Crystal & Space group & System & Functional & Volume [Å^3/atom] & measured \\
\hline
Ta5N6 & P63/mcm & +2% biaxial strain in the (0001) plane & PET-MAD-S 1.6 (machine-learned potential) & 11.3 & unstrained Ta5N6 (P63/mcm): volume = 10.92 Å³/atom (diffraction) \\
HfO₆Pb₂Sn & #38 & - & DFT (PBEsol) & 13.9 & - \\